SevenNet-l3i5 (machine-learned potential) predicts that KNaTa2S6 [P4/mmm] (remark: without LO-TO splitting) has a highest-frequency Γ mode without LO–TO splitting of 416 1/cm. Experimentally, Pt (Fm-3m) has a volume of 15.08 Å³/atom (diffraction). GFN1-xTB (tight binding) predicts that Pt (platinum) [Fm-3m] has a V/N of 17.3 Å³/atom. Experiment gives SbBiSe2Te (alloy, R-3m) a bulk modulus of 46.5 GPa (high-pressure X-ray diffraction). r2SCAN+D3(BJ) gives SbBiSe2Te [R3m] a bulk modulus B0 of 33 GPa. DFT-PBEsol gives CsAu [Pm-3m] (-2.25% uniaxial strain along [111]) an average electron effective mass of 0.19 m₀. MACE-MPA-0 (machine-learned potential) predicts that NaCoO2 (sodium cobalt oxide) [C2/m] (on the lattice of NaFeO2) has a maximum zone-centre phonon frequency ω_max of the modelled cell of 365.5 1/cm. DFT-PBE predicts that KB2C6 [Amm2] (+1% uniaxial strain along [010]) has an a of 5.469 Å, a b-axis length of 5.163 Å, a length of lattice vector c of 9.017 Å, a mass density of 1.732 g/cc, an average nearest-neighbor distance of 1.641 Å and a minimum distance from B to its nearest neighbors of 1.523 Å. r2SCAN+rVV10 predicts that SnGeSiO6 [P2] has a V/N of 17.2 Å³/atom. DFT-r2SCAN gives Fe2BSb [P21] (+1.5% biaxial strain in the (001) plane) an electronic density of states near the Fermi level (within about 0.2 eV) of 0.446 states/eV per atom, a spin polarization near the Fermi level of -42.20 % and a highest spin moment of any atom of 2.652 μB. DFT-r2SCAN predicts that Rb5Ni2FeO6 [I-42d] has a net magnetization of 0.07 μB per atom. SevenNet-l3i5 (machine-learned potential) gives K2CoI4 [P21/m] (+0.8% biaxial strain in the (001) plane) a V/N of 43.6 Å³/atom. DFT (LDA) predicts that Cr3Si-type Nb3Sb (-3.6% biaxial strain in the (001) plane, other dimensions held) has an E_strained − E_unstrained of 75.14 meV atom⁻¹ and an average in-plane stress (σxx + σyy)/2 (tensile > 0) of -20.79 GPa. Experimentally, unstrained SiC (4H, P63mc) has a hole mass of 1 m_e (density-of-states). PBEsol+D3 gives 4H-silicon carbide (+3% biaxial strain in the (0001) plane) a harmonic average of the effective mass of holes over crystal directions of 0.522 m₀, an E_strained − E_unstrained of 32.71 meV atom⁻¹ and an average in-plane stress (σxx + σyy)/2 (tensile > 0) of 16.02 GPa. Experimentally, SrTiO3 (I4/mcm) has a band gap of 3.2 eV (single crystal, 4.2 K, spectroscopic ellipsometry). PBE0 predicts that antiferrodistortive strontium titanate has a calculated minimum vertical band gap of 4.179 eV. DFT-PBE gives PtNi3HfSi [P3m1] an electronic density of states near the Fermi level (within about 0.4 eV) of 0.661 states/eV per atom. Measurements on PtSi (MnP type, Pnma) find a density of 12.4 g/cm³. DFT-PBEsol predicts that PtSi (platinum silicide) [Pm-3m] has a mass density of 13.12 g/cc, an average nearest-neighbor distance of 2.638 Å, an a of 3.046 Å and a minimum nearest-neighbour distance for Pt of 2.638 Å. DFT-PBEsol predicts that PtPdSi2 [P21/m] (-1% biaxial strain in the (010) plane) has a longest Pd bond length in the first coordination shell of 2.863 Å and a perpendicular strain ε⊥ along the (010) normal of 1.257 %. MS2 gives a 2D sheet of PtSe2 (platinum diselenide) an EA of 4.38 eV. DFT-r2SCAN predicts that CaZn2 [Imma] has a calculated electronic band gap of 0.00 eV. WC gives CuPt-ordered InGaSb2 (+2% biaxial strain in the (11-20) plane) an electronic density of states near the Fermi level (within about 0.2 eV) of 0.027 states/eV per atom. DFT (LDA) gives In2GaSe3 [C2/m] (-1.5% biaxial strain in the (001) plane) an E_strained − E_unstrained of 2.245 meV atom⁻¹ and an average in-plane stress (σxx + σyy)/2 (tensile > 0) of -0.984 GPa. DFT-PBEsol gives PtCo2Ni [P3m1] (-1.6% uniaxial strain along [1-100]) a mean transverse strain ε_trans of 0.473 %. PBE+D3 predicts that Al2SeS [R3m] has a heat of formation of -0.83 eV per atom. Stillinger-Weber (force field) gives Cd2HgZnSe4 [Cm] (+1% biaxial strain in the (001) plane) a V/N of 26.8 Å³/atom. DFT-PBEsol gives ZrNiAl [P-62m] (-4.5% biaxial strain in the (0001) plane) a perpendicular strain ε⊥ along the (0001) normal of 8.587 %.